DFT results

PET-MAD-S 1.6 (machine-learned potential) predicts that monoclinic Hf$_2$Zr$_2$GeSi [C2, no. 5] has an E$_{form}$ of -0.78 eV/atom. PET-OMat-S (machine-learned potential) predicts that tetragonal WZnAl$_2$ [I$\bar{4}$m2, no. 119] has a bulk modulus K of 143 GPa. GAM gives tetragonal CuGa$_3$As$_2$Te$_2$ [P$\bar{4}$m2, no. 115] an average volume per atom of 27.4 A^3/atom. r2SCAN50 predicts that Ti4Pt4SnSi3 [I-42m] has a calculated band gap of 3.49 eV. HSE06 gives Ga2MoWO8F2 [P-4m2] a density of 5.251 g/cm3, a mean NN distance of 1.805 Å, a length of lattice vector a of 6.769 Å, a cell length c of 4.039 Å, an average distance between Mo and its 4 nearest neighbours of 1.748 Å and an average distance between W and its 4 nearest neighbours of 1.764 Å. HSE06 gives ZnGeS2 [R3m] a calculated lowest direct band-gap energy E$_{dir}$ of 2.111 eV. BEEF-vdW gives MoAu4 [R-3m] an E$_{form}$ of 0.15 eV/atom. PBEsol gives CdSe [Fm-3m] (at 1 GPa) a density of electronic states g(E) within roughly 0.2 eV on either side of the Fermi level of 0.312 states/eV per atom, a mean Fermi speed of 4.314 10⁵ m/s, an isotropic shear modulus μ (Hill approximation) of 31.32 GPa, an E$_{VRH}$ of 82.67 GPa, a C$_{11}$ of 133.6 GPa and a C$_{12}$ of 47.81 GPa. In the lab, CdSe (P63mc) at ambient pressure shows a shear modulus of 15.3 GPa and a Young's modulus of 50 GPa. HSE06 predicts that trigonal SrNi$_2$F$_6$ [P$\bar{3}$1m, no. 162] has a calculated band gap of 6.32 eV. PBEsol predicts that Mo2Co [I4/mcm] has a C$_{33}$ of 470.9 GPa, a C$_{44}$ of 134.5 GPa, an orientationally averaged unscreened plasma frequency of 4.184 eV, an ab-plane unscreened plasma frequency of 3.948 eV, a Drude plasma frequency for light polarized along c of 4.619 eV and a directionally averaged resistivity–mean free path product of 8.425 10⁻¹⁶ Ω m². r2SCAN predicts that tetragonal LaTiAs [P4/nmm, no. 129] has an out-of-plane (c-axis) ρλ product of 36.51 10⁻¹⁶ Ω m². r2SCAN gives tetragonal Cu$_4$Zn$_3$Al [I4/mmm, no. 139] a calculated band gap of 0.00 eV. r2SCAN+D3(BJ) gives Y2S2BrI [Pmm2] (on the lattice of Sc2S2BrI) a lowest ω$_{opt}$(Γ) (< 0 if imaginary) of 36.43 cm-1. B1WC gives chalcopyrite AgAlS$_2$ an average volume per atom of 20.6 A^3/atom. When it is measured, the volume is 20.80 Å³/atom (diffraction). MACE-MPA-0 (machine-learned potential) gives tetragonal MgGeP$_2$ [I$\bar{4}$2d, no. 122] an average volume per atom of 22.3 A^3/atom. LDA gives monoclinic Ag$_2$NaInI$_4$ [P2/m, no. 10] (remark: doubtful: it includes the strain energy of another functional's geometry) an E$_{form}$ of -0.67 eV/atom.